First-principles data

Calculations on Ba2LaCu2TaO8 [P4/mmm] with DFT (r2SCAN) yield an atomic volume of 13.6 Å³/atom. Measurements on Ba2LaCu2TaO8 (P4/mmm) find a volume of 13.55 Å³/atom (diffraction).

Calculations on InTeS2 [R-3m] with r²SCAN+rVV10 yield a net magnetic moment μ of 0.00 Bohr magnetons per atom.

With DFT (r2SCAN), we obtain for Fe2Pt5 [C2/c] an atomic volume of 14.7 Å³/atom.

With HSE06, with r²SCAN's spin-orbit correction, we obtain for eulytite (Bi4Si3O12) a computed photodiode E_g of 4.72 eV.

With DFT (r2SCAN), we obtain for Li2ZnGeSe4 [I-4] a ΔH_f of -0.91 eV per atom.

Calculations on Y3NiGe2 [Pnma] with r²SCAN+rVV10 (remark: the magnetic order is undecided) yield a maximum on-site magnetic moment of 0.10 μB, a magnetisation μ_0M of 0.08 T and an absolute spin polarisation at the Fermi level of 15 %.

Calculations on NbW7 [P4/mmm] with the Boltzmann equation for a metal (r²SCAN, scaled by Ziman's formula, with PBEsol's spin-orbit correction) yield a Ziman resistivity ρ_e-ph at T = 77 K (r²SCAN plus SOC correction, if any) of 0.81 μΩ cm.

With hybrid DFT (HSE06), we obtain for Cd3BeS4 [I-42m] (temperature: 300) a lattice thermal conductivity along the most conductive direction at 300 K from the Boltzmann transport equation with HSE06 of 7.60 W/(m K), an isotropic average of κ_l at 300 K in the absence of isotopic disorder (HSE06 Boltzmann transport calculation) of 7.63 W/(m K), a four-phonon scattering rate normalized to the total rate for heat-carrying phonons at 300 K (BTE at the HSE06 level) of 12.7 %, a HSE06 BTE mean free path Λ_50 at 50% thermal conductivity accumulation at 300 K of 167.4 nm, a κ_lat (a axis, 300 K, HSE06 BTE) of 7.60 W/(m K) and a κ_L along b at 300 K (BTE, HSE06) of 7.60 W/(m K).

With DFT (r2SCAN), we obtain for Ba2SrUO6 [Fm-3m] a ρ of 6.53 g cm⁻³, a decomposition energy ΔE_d (compound minus competing phases) of 74 meV/atom and a cohesive energy per atom of 6.11 eV per atom.

With DFT (r2SCAN), we obtain for the (010) surface of Pd2Te [Pnma] a work function of 4.67 eV.

Calculations on AlTi2O5 [Cmcm] with DFT (r2SCAN) yield a ρ of 3.88 g cm⁻³, a decomposition energy ΔE_d (compound minus competing phases) of 28 meV/atom and a cohesive energy per atom of 6.65 eV per atom.

With DFT (r2SCAN), we obtain for a (103)-oriented surface of Sr5Ag2O8 [Immm] a specific surface energy of 0.89 J m⁻².

With DFT (r2SCAN), we obtain for ordered ZnTe0.8Se0.2 [R3m] a LTC in the direction of easiest heat flow at 300 K from the phonon Boltzmann equation at the r2SCAN level of 10.31 W/(m K).

Calculations on In5Se5Cl [P21/m] with hybrid DFT (HSE06) yield a computed band-gap energy of 1.40 eV.

With hybrid DFT (HSE06), we obtain for LaAsP4 [P21/m] an atomic volume of 22.9 Å³/atom.

With DFT (r2SCAN), we obtain for a (130)-oriented surface of Y3CuO [Cmcm] a specific surface energy of 1.09 J m⁻².